Simulation summary

Crystal & Symmetry & System & Functional & Remark & Calculated band-gap energy [eV] & experimental value \\
\hline
Bi3PS3 (010) surface & P2_1/m & film 8.1 angstroms in thickness & HSE06 & - & 1.13 & - \\
barium palladium germanide (Ba2PdGe) & - & (11-20) surface slab, slab thickness of about 9 Å, indexed in the ordered cell, Pd atoms nearest the surface replaced with Ni & r²SCAN & - & 0.00 & - \\
MgCdZnTe3 & Cm & - & HISS+SOC & - & 2.27 & - \\
Hg3ZnSe2Te2 (11-20) surface & R3m & film 8.8 angstroms in thickness & HISS & - & 1.76 & - \\
ordered Mg0.8Zn0.2Ag & - & (110) surface slab, ca. 9 Å thick, outermost magnesium exchanged for aluminum & HSE06 & - & 0.00 & - \\
intermetallic Ca2Au2Al & - & (100) surface slab, slab thickness of about 15 Å, indexed in the ordered cell, Au atoms nearest the surface replaced with Hg & PBEsol & - & 0.00 & - \\
intermetallic Ta3WMo & C2/m & - & vdW-DF2 & - & 0.00 & - \\
CaPdAgSi2 & I-4m2 & (100) surface, 4.2 Å film & HSEsol & - & 0.00 & - \\
Al2SnSe & I-42d & - & HSE03 & - & 1.41 & - \\
plutonium bismuth antimonide (Pu4BiSb3) & Pm-3m & - & HSE06 & - & 0.00 & - \\
BiNbO4 & I41/a & (001) surface, 8.4 Å film & HSE12 & - & 4.41 & bulk BiNbO4 (Pnna): band gap 3.08 eV (powder, diffuse reflectance) \\
SnZrBr6 & R-3 & (11-20) surface, 13.6 Å film & HISS & doubtful: the cells may differ in a second way, such as a distortion that only some of them made, so their differences needn't come from the stated change & 3.66 & - \\
Mg4AuZn3 & R-3m & (10-10) surface, 5.3 Å film & HSE03 & - & 0.00 & - \\
calcium manganese ruthenium silicide (CaMnRuSi2) & I-4m2 & (100) facet, film 6.0 angstroms in thickness & HSE06 & - & 0.00 & - \\
Sn2PtSe6 & C2/m & - & HISS+SOC & - & 1.22 & - \\
ordered Zr0.75Ti0.25Te2 & R-3m & - & TM & - & 0.00 & - \\
cobalt nickel germanide (CoNiGe) & P-62m & - & r²SCAN & - & 0.00 & - \\
palladium zinc fluoride (PdZnF6) & R-3 & (11-20) facet, film 5.0 angstroms in thickness & WC & - & 1.31 & - \\
intermetallic Pd2Ga2Al (0001) surface & P-3m1 & film 10.3 angstroms in thickness & HSE06 & - & 0.00 & - \\
ordered In0.25Al0.75Sb (010) surface & Cm & film 11.1 angstroms in thickness & LDA & - & 0.63 & - \\
AuBS2 & P2_1 & - & HSE06 & - & 1.61 & - \\
Hf2CrIn & P4/mmm & (110) surface, 4.6 Å film & HSE06 & - & 0.00 & - \\
calcium vanadium nitride (Ca3VN3) & Cmcm & - & HSE06 & - & 1.88 & - \\
Li3AgCd2Ge2Se6Te2 & P1 & - & evGW0@PBEsol & - & 1.58 & - \\